Computed values

[PET-OMAD-S (machine-learned potential)] orthorhombic PbMgSSe in #25: incompressibility = 36 GPa
[PBE] TiWAl6 in P4/mmm: incompressibility = 125 GPa
[r2SCAN] tetragonal KNaSe in #129: incompressibility = 21 GPa
[LDA] hexagonal WN in #194: incompressibility = 432 GPa; vs observed: WN (P-6m2): bulk modulus = 342 GPa (powder, hydrostatic volume compression)
[PBE] Sn5Si3 in P-43m: incompressibility = 49 GPa
[PBEsol] rhombohedral NiAl in #166: incompressibility = 156 GPa; vs observed: NiAl (Pm-3m): bulk modulus = 166 GPa
[r2SCAN+D3(BJ)-ATM+SOC] wurtzite AlSb in P63mc: incompressibility = 57 GPa; vs observed: AlSb (zincblende, F-43m): bulk modulus = 58.2 GPa
[PBEsol] tetragonal Cd₂ZnTe₃ in #119: incompressibility = 44 GPa
[r2SCAN] orthorhombic ordered Sn₀.₅Si₀.₅O₂ in #65, keeping the SnGeO₄ lattice: incompressibility = 174 GPa
[PBEsol] diamond (C): incompressibility = 454 GPa; vs observed: bulk modulus = 460 GPa (diamond)
[PET-OMat-S (machine-learned potential)] KFeHf2O6 in Pmmm: incompressibility = 142 GPa
[PET-OMAD-S (machine-learned potential)] orthorhombic HfTa₂C₃ in #71: incompressibility = 283 GPa
[spline MEAM (force field)] open-framework Si (Si24) in #63: incompressibility = 112 GPa; vs observed: bulk modulus = 91 GPa (powder, synchrotron X-ray diffraction in a diamond anvil cell)
[GFN1-xTB (tight binding)] In4P3As in Pm: incompressibility = 64 GPa
[PET-MAD-S 1.6 (machine-learned potential)] monoclinic NbMo₂Si₆ in #12: incompressibility = 173 GPa
[PBEsol] cubic ReFe₂Si in #225: incompressibility = 292 GPa
[r2SCAN] orthorhombic Al₃PAsSb in #44: incompressibility = 72 GPa
[MACE-MPA-0 (machine-learned potential)] calcite-type AlBO3 in R-3c: incompressibility = 216 GPa; vs observed: bulk modulus = 207.2 GPa (synchrotron powder XRD in a diamond anvil cell at room temperature)
[PET-OMAD-S+D3(BJ) (machine-learned potential)] tetragonal Ga₂AlN₃ in #119: incompressibility = 193 GPa
[rev-vdW-DF2] Ge: incompressibility = 60 GPa; vs observed: bulk modulus = 75 GPa (diamond, 300 K)
[PET-OMAD-S (machine-learned potential)] Cd3HgTe2Se2 in Pm: incompressibility = 45 GPa
[PET-OMat-S (machine-learned potential)] trigonal Ca₃Ag₃AsP₂ in #143: incompressibility = 64 GPa
[PBEsol+D3] orthorhombic NaOH in #57: incompressibility = 44 GPa
[PET-OMAD-S (machine-learned potential)] trigonal Sn₂CdSe₃ in #164: incompressibility = 56 GPa
[PET-OMat-S (machine-learned potential)] rhombohedral Ni₃SO₆ in #146: incompressibility = 157 GPa
[PET-OMAD-S (machine-learned potential)] WS3 in P6/mmm: incompressibility = 76 GPa
[PBEsol] tetragonal CuAl₃ in #123: incompressibility = 99 GPa
[PET-OMat-S (machine-learned potential)] In4Ga3Sb7 in R3m: incompressibility = 38 GPa
[PBE] orthorhombic HfGeO₄ in #65: incompressibility = 196 GPa; vs observed: HfGeO4 (I41/a): bulk modulus = 242 GPa (high-pressure angle-dispersive powder X-ray diffraction)
[MEAM (force field)] B2 FeCo: incompressibility = 215 GPa; vs observed: bulk modulus = 188 GPa (300 K)
[MACE-MPA-0 (machine-learned potential)] rhombohedral LuIn₂GaO₆ in #146: incompressibility = 161 GPa
[LDA] rhombohedral ordered Mg₀.₅Zn₀.₅Se in #166 (remark: doubtful: the cell is unstable against strain in DFT): incompressibility = 78 GPa